DFT results

formula  space group  system  method  remark  result  lab value
SiB2O5  P3121  temperature: 300  Boltzmann equation in PET-MAD, on a structure that the potential relaxed and DFT didn't  -  average phonon thermal conductivity at 300 K from Boltzmann transport with an ML potential 4.19 W/(m·K); lattice thermal conductivity (LTC) along the highest-LTC direction, MLFF-based BTE, 300 K 4.88 W/(m·K); lattice thermal conductivity along the least conductive direction at 300 K (BTE, machine-learned potential) 2.82 W/(m·K); ratio of largest to smallest principal lattice thermal conductivity at 300 K from the phonon Boltzmann equation with a machine-learnt potential 1.73; mean phonon thermal conductivity κph at 300 K for isotopically pure material (Boltzmann transport, machine-learned force field) 4.29 W/(m·K); mode-averaged relative phonon linewidth ⟨Γ/ω⟩ (MLFF + BTE, 300 K) 1.49 %  -
N13Nb2Si4Ti2W3  #156  -  PBEsol  -  magnetic moment per atom 0.00 μB/atom  -
TlBiTe2 (thallium bismuth ditelluride)  #227  -  r2SCAN+rVV10  -  theoretical density 8.05 g/cm3; formation energy with respect to competing phases 6 meV atom⁻¹; cohesive energy (E_coh) 2.82 eV atom⁻¹  TlBiTe2 (R-3m): density = 8.06 g/cm³
AgAl2As5Ge2  #5  -  r²SCAN  -  atomic volume 23.4 Å³/atom  -
pyrochlore lanthanum hafnium oxide  -  temperature: 300  r²SCAN  -  r2SCAN-BTE phonon thermal conductivity at 300 K, maximised over all directions 3.15 W/(m·K); direction-averaged phonon thermal conductivity of the isotopically pure crystal at 300 K from the Boltzmann transport equation with r2SCAN 3.15 W/(m·K); proportion of heat-carrying phonon scattering due to four-phonon interactions in an r2SCAN BTE calculation at 300 K 13.5 %; phonon mean free path at which the normalized cumulative κL reaches 0.5 (BTE with r2SCAN, T = 300 K) 28.0 nm; lattice thermal conductivity along the a axis at 300 K from the Boltzmann transport equation with r2SCAN 3.15 W/(m·K); lattice thermal conductivity along the b axis at 300 K (BTE, r2SCAN) 3.15 W/(m·K)  -
TiV2Cu  P4/nmm  (001) surface  r²SCAN  -  E_surf 2.07 J/m^2  -
CsNaSn2Sb2  R-3m  -  HSE06  -  computed E_gap 0.46 eV  -
Dy4GeMg2O12Zr  #2  gap: G0W0  the Bethe-Salpeter equation (on r2SCAN's bands, from G0W0's gap)  4f levels left out  computed optical gap (first bright exciton, based on the G₀W₀ band gap) 6.02 eV  -
SnGeTeSe  Cm  -  r²SCAN  -  computed E_gap 0.53 eV  -
GaO  Pbca  temperature: 300, bands: hse06, carriers: electrons, doping: 19  AMSET (r2SCAN's bands fitted to HSE06's, with spin-orbit coupling)  -  Seebeck coefficient calculated with AMSET at 300 K and an electron concentration of 10¹⁹ cm⁻³ -139 μV K⁻¹; (S²σ)_max (n-type, T = 300 K, AMSET) 3.9 μW/(cm K²); maximum n-type power factor along the best axis at 300 K (AMSET) 5.8 μW/(cm K²); n-type power factor anisotropy at 300 K (AMSET, best-axis peak over worst-axis value at the same doping) 1.9; peak dimensionless figure of merit for electron carriers at 300 K with an assumed phonon thermal conductivity κph 0.10  -
O7PdTi3  #11  (010) face  r²SCAN  -  E_surf 0.57 J/m^2  -
CdF2 (cadmium(II) fluoride)  #136  temperature: 300  Boltzmann equation in r2SCAN  -  average κL at 300 K (BTE, r2SCAN) 2.73 W/(m·K); smallest principal value of the lattice thermal conductivity tensor at 300 K from the Boltzmann transport equation with r²SCAN 2.51 W/(m·K); highest-to-lowest directional ratio of lattice thermal conductivity κl at 300 K obtained by solving the BTE with r2SCAN force constants 1.26; mean relative phonon linewidth at 300 K (BTE, r2SCAN) 6.88 %; ratio of coherence conductivity κc to total lattice thermal conductivity κL at 300 K (BTE with the r2SCAN functional) 11.88 %  CdF2 (Fm-3m): thermal conductivity = 4.3 W/(m K) (300 K)
Ag6Ge2PdRhRu4SiZn3  #99  -  PBEsol  -  magnetic moment per atom 0.00 μB/atom  -
O7Sn4Zn3  #36  -  r2SCAN with independent particles and HSE06's gap  -  Abbe number (νd) 10.1; spread in the absorption edge across light polarizations 0.36 eV; IPA optical dielectric constant 4.72; theoretical maximum solar cell efficiency for a film 500 nm thick 2.9 %; α(589 nm) 0.00 per μm  -
HfMoV  #74  (103) face  r²SCAN  -  workfunction 3.81 eV  -
BiLaO2Te  #63  (131) face  r2SCAN+rVV10  -  E_surf 0.77 J/m^2  -
MgY3  #166  -  r²SCAN  the magnetic order is undecided  magnetic moment per atom 0.49 μB/atom  -
zinc-blende GaAs  F-43m  -  HSE06+D3  -  E_form -0.42 eV atom⁻¹  formation enthalpy = -71 kJ/mol (298 K)
BaAg9  C2/m  (20-1) surface  PBEsol  -  workfunction 3.47 eV  -
BiGe2ScTe6  #146  -  r2SCAN+rVV10  -  magnetic moment per atom 0.00 μB/atom  -
Ta5W4B2  Cmmm  (130) surface  r²SCAN  -  E_surf 3.70 J/m^2  -
Pd8O4BrCl7  Pmm2  -  r²SCAN  -  magnetic moment per atom 0.00 μB/atom  -
Sr6Ca2YO9  P-31m  (2-1-11) surface  r2SCAN+rVV10  -  E_surf 0.84 J/m^2  -
ZnIn2SnP4  I-42m  temperature: 300  r2SCAN+rVV10  -  r2SCAN-BTE phonon thermal conductivity at 300 K, maximised over all directions 39.70 W/(m·K); direction-averaged phonon thermal conductivity of the isotopically pure crystal at 300 K from the Boltzmann transport equation with r2SCAN 42.00 W/(m·K); proportion of heat-carrying phonon scattering due to four-phonon interactions in an r2SCAN BTE calculation at 300 K 21.5 %; phonon mean free path at which the normalized cumulative κL reaches 0.5 (BTE with r2SCAN, T = 300 K) 474.3 nm; lattice thermal conductivity along the a axis at 300 K from the Boltzmann transport equation with r2SCAN 39.36 W/(m·K); lattice thermal conductivity along the b axis at 300 K (BTE, r2SCAN) 39.36 W/(m·K)  -
Al2As4HgSi  #82  -  r2SCAN+rVV10  -  computed smallest valence-to-conduction band separation at the same k-point 1.12 eV  -
SbN (antimony mononitride)  #186  -  r²SCAN  -  E_form 0.67 eV atom⁻¹  -
TaNbC2  P63/mmc  (10-13) surface  r²SCAN  -  E_surf 2.51 J/m^2  -
B2Be3Co3Si  #189  -  PBEsol  -  E_form -0.25 eV atom⁻¹  -
BHO  #59  (010) face  r2SCAN+rVV10  perhaps lowered by a distortion  E_surf 0.14 J/m^2  -
ordered In0.5Ga0.5Te  #186  -  r²SCAN  -  atomic volume 34.5 Å³/atom  -
ordered MgTe0.75S0.25  #156  -  r2SCAN+rVV10  -  atomic volume 30.4 Å³/atom  -
CrNbO6Ti  #149  -  r2SCANh  -  maximum atomic magnetic moment μ_max 2.38 Bohr magnetons; volume magnetization μ0M 0.00 T; energetic preference for ferromagnetism over the lowest-lying alternative ordering -2 meV per magnetic atom  -